vacancy-ordered double perovskite Cs2PdCl6: calculated and measured properties

Lattice constant a
- calculated, PBE: 10.55 Å
- measured: 10.16 Å (K2PtCl6 type)

Highest zone-center phonon (calculated without LO-TO splitting)
- calculated, PBE: 316.8 cm⁻¹
- measured: 338 cm⁻¹ (powder, far-infrared ATR peak)